{"compound": "CdI2-type MgI2", "system": "on the r2SCAN+rVV10 structure", "method": "diffusion Monte Carlo", "cohesive energy per atom [eV/atom]": 2.68, "experiment": "cohesive energy = 174.3 kcal/mol, or 2.519 eV per atom (298 K)"}
{"compound": "Hg3Tl2Se4", "space_group": "C2/c, No. 15", "system": "on the r2SCAN+rVV10 structure", "method": "G₀W₀@r²SCAN, plus r²SCAN's shift by spin-orbit coupling", "calculated energy band gap [eV]": 1.9, "experiment": "optical gap = 1.57 eV (at an unstated temperature)"}
{"compound": "Sc2ZnS4", "space_group": "Fd-3m, No. 227", "system": "on the r2SCAN structure", "method": "G₀W₀@r²SCAN, plus r²SCAN's shift by spin-orbit coupling", "calculated smallest direct gap [eV]": 2.04, "experiment": "band gap = 2.1 eV (powder, 300 K, optical)"}
{"compound": "Fe4O5", "space_group": "Cmcm", "method": "B3LYP", "a [Å]": 2.883, "cell parameter along the b axis [Å]": 9.923, "lattice parameter c [Å]": 12.762, "experiment": "a = 2.892, b = 9.798, c = 12.583 Å (Fe4O5-I, CaFe3O5-type orthorhombic, single crystal, 293 K, single-crystal XRD, on the paper's own axes)"}
{"compound": "orthorhombic perovskite HfSrO3", "space_group": "Pnma, No. 62", "system": "on the r2SCAN structure", "method": "HSE06 with spin-orbit coupling", "calculated smallest direct gap [eV]": 5.75, "experiment": "HfSrO3 (Pnma): band gap = 6.1 eV (film, spectroscopic ellipsometry)"}
{"compound": "Y5Si3", "space_group": "P63/mcm, No. 193", "method": "MACE-MPA-0 (a learned potential that was trained on PBE), at its own relaxed structure and not DFT's", "V/N [A^3/atom]": 25}
{"compound": "Na2Be4B4O11", "space_group": "P1, No. 1", "method": "HSE06+D3", "calculated energy band gap [eV]": 7.0}
{"compound": "tetragonal Mn2B", "space_group": "I4/mcm", "method": "MS2", "formation energy from the elements [eV/atom]": -0.4, "experiment": "formation enthalpy = -91.6 kJ/mol (tetragonal, 298 K)"}
{"compound": "rocksalt RbCl", "space_group": "Fm-3m, No. 225", "method": "r²SCAN+D3", "calculated energy band gap [eV]": 5.6, "experiment": "band gap = 8.2 eV (rocksalt, 80 K, direct, Γ15(3/2)-Γ1 interband threshold, optical absorption)"}
{"compound": "CsCl-type CsI", "space_group": "Pm-3m", "method": "LDA", "TO phonon frequency at Γ [1/cm]": 68.3, "experiment": "zone-centre TO phonon = 63.7 cm⁻¹ (CsCl structure, 298 K, inelastic neutron scattering)"}
{"compound": "β-Na2S2", "method": "r²SCAN+D4", "a [Å]": 4.439, "lattice parameter c [Å]": 10.158, "experiment": "a = 4.494, c = 10.228 Å (β, Li2O2 type, X-ray diffraction)"}
{"compound": "Ba3GeS5", "space_group": "Pnma, No. 62", "system": "on the r2SCAN+rVV10 structure", "method": "r²SCANh", "calculated smallest direct gap [eV]": 3.24, "experiment": "band gap = 3.0 eV (orthorhombic, single crystal)"}
{"compound": "zircon-type YbPO4", "method": "RPBE", "remark": "the same as without the splitting, since it is a metal in RPBE", "highest vibrational frequency at Γ including longitudinal-transverse optical splitting [1/cm]": 979}
{"compound": "Cs2AgVS4", "space_group": "Fddd", "method": "PBE+D3", "formation energy from the elements [eV/atom]": -1.0}
{"compound": "orthorhombic perovskite OsNaO3", "method": "optB88-vdW", "remark": "in its own antiferromagnetic order", "net spin moment [Bohr magnetons per atom]": 0.0}
{"compound": "Ni3Ce7", "space_group": "P63mc, No. 186", "method": "PBEsol", "remark": "it relaxed far from the starting structure", "C33 [GPa]": 94.7, "C44 [GPa]": 16.2, "C66 [GPa]": 12.6}